{"compound": "CuGa2O4H", "space_group": "P21/c", "method": "r2SCAN+D4", "B0 [GPa]": 146}
{"compound": "CoFeMnTi(100) slab", "space_group": "F-43m", "method": "r2SCAN meta-GGA", "γ_surf [J m-2]": 2.16}
{"compound": "Al12Ga4GeAs15", "space_group": "R3m", "method": "r2SCAN meta-GGA", "modulus of rigidity [GPa]": 37, "elastic modulus (E) [GPa]": 94}
{"compound": "NiSc2Si", "space_group": "Fm-3m", "method": "r2SCAN+rVV10", "density [g/cm^3]": 4.45, "decomposition energy (negative if stable) [meV/atom]": 173, "cohesive energy (E_coh) [eV per atom]": 5.11, "density of states at the Fermi energy [per eV per atom]": 0.45}
{"compound": "Hf3Ga2B4", "space_group": "P-6m2", "method": "r2SCAN meta-GGA", "modulus of rigidity [GPa]": 84, "elastic modulus (E) [GPa]": 215}
{"compound": "Rb8Mo3O16As", "space_group": "P-1", "method": "r2SCAN meta-GGA", "formation enthalpy [eV per atom]": -2.09}
{"compound": "BaNi2P4", "space_group": "Immm", "system": "(112) surface, no spin", "method": "r2SCAN meta-GGA", "work function Φ [eV]": 3.88}
{"compound": "Mo2N", "space_group": "P63/mmc", "method": "r2SCAN meta-GGA", "volume per atom [A^3/atom]": 12.0, "lab value": "Mo2N (I41/amd): volume = 11.76 Å³/atom (diffraction)"}
{"compound": "Pt2ReTa4", "space_group": "I4/mmm", "method": "a learned potential", "ΔE from this crystal to the lowest-energy alternative found by structure search (both optimized with a machine-learned interatomic potential) [meV/atom]": 90}
{"compound": "MgPt5Zn2", "space_group": "I4/mmm", "method": "r2SCAN meta-GGA", "volume per atom [A^3/atom]": 14.7}
{"compound": "AlMgLuSiO6", "space_group": "Pc", "method": "r2SCAN meta-GGA", "magnetic moment per atom [μB per atom]": 0.00}
{"compound": "CaSrSi", "space_group": "Pnma", "method": "HSE06 hybrid DFT", "calculated bandgap energy [eV]": 0.85}